First-principles data

formula & symmetry & system & functional & remark & result & experiment \\
\hline
krypton & P6₃/mmc & at 1 GPa & vdW-DF3-opt1 & - & computed Eg (direct) 7.146 eV & Kr (solid, Fm-3m) at ambient pressure: band gap = 11.7 eV \\
R-niobia & - & +1.8% shear strain between [010] and [001] & B1WC & - & computed Eg (direct) 4.303 eV & unstrained Nb2O5 (orthorhombic T-phase, Pbam): band gap = 3.42 eV (powder, UV-vis spectroscopy) \\
SSe₂TeZn₄ & Pmm2 & - & mBJ & - & computed Eg (direct) 2.357 eV & - \\
InLiPtZr & F4̄3m & +1% biaxial strain in the (001) plane & PBEsol+SOC & - & computed Eg (direct) 1.445 eV & - \\
Mg2AlGa3O8 & R-3m & +3% shear strain between [11-20] and [1-100] & DFT-HSE06 & - & computed Eg (direct) 5.361 eV; E(ε) − E(0) 2.942 meV per atom; σ_shear 3.104 GPa & - \\
ordered Mg₀.₄Cd₀.₆Te & I4̄m2 & +0.8% uniaxial strain along [100] & DFT-r2SCAN & - & computed Eg (direct) 1.787 eV & Mg0.4Cd0.6Te (alloy, F-43m): band gap = 2.35 eV (film, 5 K) \\
Ge3Si & P-3m1 & - & DFT-HSE06 & - & computed Eg (direct) 0.886 eV & - \\
germanium carbide & P4₂/mnm & on the lattice of SiC & DFT-PBEsol & - & computed Eg (direct) 2.427 eV & - \\
Mg2Hg2Se3Te & P3m1 & +2% biaxial strain in the (0001) plane, other dimensions held & DFT-HSE06 & - & computed Eg (direct) 0.768 eV; E(ε) − E(0) 7.475 meV per atom; direction-averaged in-plane stress σip (positive for tension) 1.940 GPa & - \\
ordered Mg₀.₅Cd₀.₅S & P4̄m2 & -2.4% biaxial strain in the (001) plane & TPSS & - & computed Eg (direct) 2.221 eV & - \\
Bi₂CaO₆Sr & R3 & -0.75% biaxial strain in the (10-10) plane & revPBE0 & - & computed Eg (direct) 4.415 eV; E(ε) − E(0) 0.693 meV per atom; direction-averaged in-plane stress σip (positive for tension) -0.960 GPa & - \\
MgPb₂SSe₂ & Imm2 & - & DFT-HSE06 & - & computed Eg (direct) 1.676 eV & - \\
AlCd₂LiSe₄ & I4̄2m & - & DFT-HSE06 & - & computed Eg (direct) 2.632 eV & - \\
Ge₂P₂Te₅ & P3̄m1 & - & HISS & - & computed Eg (direct) 0.514 eV & - \\
CaCdMg₂O₄ & Cmmm & +1.5% biaxial strain in the (001) plane & DD-RSH-CAM & - & computed Eg (direct) 5.787 eV & - \\
BiK₃Mg₂O₆ & C2/m & - & r²SCAN-L & - & computed Eg (direct) 2.273 eV & - \\
BeCN₂ & I4̄2d & - & MVS & - & computed Eg (direct) 5.160 eV & - \\
AsO₆SbSr & P312 & on the lattice of BaSbAsO6 & DD-PBE0 & - & computed Eg (direct) 6.157 eV & - \\
Hg₂MgS₆Zn₃ & Cm & - & DFT-HSE06 & - & computed Eg (direct) 1.869 eV & - \\
Sr3V2O8 & R-3m & -3% biaxial strain in the (10-10) plane & r²SCAN-L & - & computed Eg (direct) 3.927 eV & unstrained Sr3V2O8 (R-3m): band gap = 3.45 eV (powder, 295 K, UV-visible diffuse reflectance) \\
AlInN₆Sc₄ & C2/m & - & rev-vdW-DF2 & - & computed Eg (direct) 1.638 eV & - \\
SrGaAlSe4 & P4/nbm & - & PBEsol+D3 & - & computed Eg (direct) 2.017 eV & - \\
ordered Sn₀.₂₅Si₀.₇₅ & P3m1 & +0.75% biaxial strain in the (0001) plane & B1WC & doubtful & computed Eg (direct) 0.754 eV & - \\
Ge₄PbSeTe₄ & I4/mmm & - & SCAN & - & computed Eg (direct) 0.436 eV & - \\
ordered Ge₀.₂₅Si₀.₇₅ & P6̄m2 & on the lattice of SnSi3 & SCAN & - & computed Eg (direct) 0.767 eV & - \\
CdN₂Si & I4̄2d & at 15 GPa & DFT-r2SCAN & - & computed Eg (direct) 3.097 eV & - \\
CsKTe & P4₂/mmc & - & DFT-PBEsol & - & computed Eg (direct) 1.851 eV & - \\
BaCu₂GeS₃Se & P1 & +2% biaxial strain in the (100) plane & DFT-HSE06 & - & computed Eg (direct) 2.038 eV & - \\
AlGa₃P₂Sb₂ & C2 & - & SCAN+rVV10 & - & computed Eg (direct) 1.183 eV & - \\
chalcopyrite As₂BeSn & I4̄2d & - & DFT-r2SCAN & - & computed Eg (direct) 1.206 eV & - \\
Be₃CdSe₂Te₂ & R3m & - & r²SCAN+SOC & - & computed Eg (direct) 1.847 eV & - \\
tetragonal barium peroxide & - & - & DFT-HSE06 & - & computed Eg (direct) 3.747 eV & - \\